Computed values

tetragonal Mn3Fe7Co2Pd2 in P4mm, #99
functional: PBEsol
remark: doubtful
enthalpy of formation: 0.0 eV per atom

Ge2Bi2Te5 in Cm
functional: PBEsol
enthalpy of formation: -0.1 eV per atom
experiment: Ge2Bi2Te5 (P-3m1): formation enthalpy -0.2418 eV/atom (powder, 298 K, EMF of concentration cells)

triclinic HfZr2S2Te3Se in P1, #1
functional: HSE06+D3(BJ)
remark: doubtful: it includes the strain energy of another functional's geometry
enthalpy of formation: -1.4 eV per atom

Sc2Pt2Al in Immm
functional: OFR2
enthalpy of formation: -1.1 eV per atom

tetragonal TiRuIr2 in P4/mmm, #123
functional: r2SCAN
enthalpy of formation: -0.6 eV per atom

Ca2Co2CuO5 in Amm2
functional: PBEsol
remark: doubtful
enthalpy of formation: -1.7 eV per atom

Zr6C3N in C2
functional: r2SCAN+SOC
remark: doubtful: it includes the strain energy of another functional's geometry
enthalpy of formation: -1.1 eV per atom

Zr3TiTa2Ge4 in Amm2
functional: r2SCAN
enthalpy of formation: -0.7 eV per atom

VB2 in R-3m
functional: PET-OMat-S (machine-learned potential)
enthalpy of formation: -0.6 eV per atom
experiment: VB2 (P6/mmm): formation enthalpy -203.76 kJ/mol (298 K)

InGa3P4 in P3m1
functional: rev-vdW-DF2
enthalpy of formation: -0.3 eV per atom

triclinic Ba2SrCaSe3S in P1, #1
functional: r2SCAN
enthalpy of formation: -2.4 eV per atom

orthorhombic Cu2AlBS4 in Aem2, #39
functional: SevenNet-0 (machine-learned potential)
enthalpy of formation: -0.5 eV per atom